First-principles data

In the lab, AlTi4N3 (P63/mmc) shows a = 2.99, c = 23.37 Å. We ran vdW-DF-cx on AlTi4N3 (space group P63/mmc) and found that its a is 2.968 Å and its cell parameter along the c axis is 23.322 Å.
Measurements on Mn2VGa (Fm-3m) find a = 5.895 Å (polycrystal, 295 K, neutron diffraction). We ran rev-vdW-DF2 on Heusler Mn2VGa (space group Fm-3m) and found that its a is 5.775 Å.
When BiI3 (R-3) is measured, the volume is 42.23 Å³/atom (diffraction). We ran HSE06+D3 on rhombohedral BiI3 and found that its average volume per atom is 40 Å³/atom.
In the lab, SrPbO3 (Pnma) shows a band gap of 1.76 eV (optical). We ran an optimally tuned hybrid with spin-orbit coupling on orthorhombic SrPbO3 (space group Pnma) (on the r2SCAN structure) and found that its calculated Eg is 1.6 eV.
In the lab, BiB3O6 (C2) shows a refractive index of 1.7854 (single crystal, middle principal value). We ran r2SCAN on alpha-BiB3O6 (space group C2, monoclinic) (using r2SCAN+D4 cell and atomic positions) (remark: of the electrons alone, at long wavelengths) and found that its optical refractive index is 1.84 and its birefringence is 0.164.
When tetragonal TlInTe2 (geometry from r2SCAN plus rVV10 nonlocal correlation) is calculated with r2SCANh, the calculated minimum direct energy gap is 1.33 eV.
When Cs2AgBiBr6 (Fm-3m) is measured, the smallest direct gap is 2.5 eV (film, optical absorption). When cubic Cs2AgBiBr6 (geometry from r2SCAN plus rVV10 nonlocal correlation) is calculated with HLE17, the calculated minimum direct energy gap is 3.03 eV.
As measured, ZrNi5 (F-43m) has a formation enthalpy of -210 kJ/mol. When AuBe5-type ZrNi5 (space group F-43m, cubic) is calculated with PBE0, the formation energy is -0.3 eV per atom.
When V2O5 (Pmmn) is measured, the optical gap is 2.3 eV (orthorhombic layered (Pmmn), single crystal, 300 K, transmission EELS). We ran r2SCAN+rVV10 with independent particles and HSE06's gap, where absorption reaches 1 per μm on alpha-V2O5 (space group Pmmn) (on the r2SCAN+rVV10 structure) (remark: by direct transitions alone, 0.53 eV above the indirect gap) and found that its calculated opt. band gap is 3.80 eV.
Experimentally, TlAgTe2 (I-4m2) has a formation enthalpy of -62.1 kJ/mol (298 K, EMF). When TlAgTe2 (space group I-4m2, tetragonal) is calculated with r2SCAN+rVV10, corrected for spin-orbit coupling, the formation energy is 0.0 eV per atom.
Measurements on CuI (F-43m) find a C44 of 18.2 GPa (sphalerite). We ran r2SCAN0 on zinc-blende CuI and found that its elastic modulus C33 is 51.1 GPa, its elastic modulus C44 is 21.1 GPa and its elastic modulus C66 is 21.1 GPa.
When beta-Bi2Mo2O9 is calculated with r2SCANh, the a is 11.863 Å, the length of lattice vector b is 10.813 Å, the cell parameter along the c axis is 16.827 Å and the β is 134.61 °.